DFT results

Calculations on rhombohedral NbNaO3(11-20) (No. 161) (11.0 Å thick film) with PBE0@PBE yield a calculated minimum direct band gap of 5.109 eV. Experiment gives bulk NbNaO3 (Pbcm) a smallest direct gap of 4.45 eV (295 K, spectroscopic ellipsometry).
Calculations on neutral antisite bismuth on the antimony sublattice in rhombohedral BiSbSe3 (No. 160) (referenced to the elemental phases, 35 atoms per supercell, biaxial ε∥ = -0.5% in (0001)) with PET-MAD-S 1.6+D3(BJ) (machine-learned potential) yield a defect formation enthalpy ΔHf of -0.4 eV.
Calculations on the (11-20) surface of WC-type NbN (P-6m2) (5.8 Å film) with DFT-LDA yield a surface energy σ of 3.3 J/m^2.
Calculations on the (110) surface of LiMg2Pt (Fm-3m) (11.3 Å film) with DFT-LDA yield a density of states within about 0.2 eV of the Fermi energy of 0.400 states/eV per atom.
With GGA-PBEsol, we obtain for zinc blende GaAs(110) (6.0 Å thick film) an ionisation energy of 5.0 eV. When it is measured, the ionisation energy is 5.56 eV ((110) face).
Calculations on a lead dopant on a silver site in cubic Cu4AgSm (No. 216) (1/4 substitution) with GGA-PBEsol (remark: not the ground state) yield a substitutional energy of 0.0 eV.
Calculations on orthorhombic ordered In0.5Ga0.5N(100) (No. 31) (6.8 Å thick film) with HSE06@PBE yield a calculated minimum direct band gap of 1.823 eV. In the lab, In0.5Ga0.5N (alloy, wurtzite, P63mc) shows a band gap of 1.75 eV (film, 295 K, optical absorption).
With r²SCAN, we obtain for tetragonal RhLaSi3 (No. 107) a density of states within about 0.4 eV of the Fermi energy of 0.316 states/eV per atom.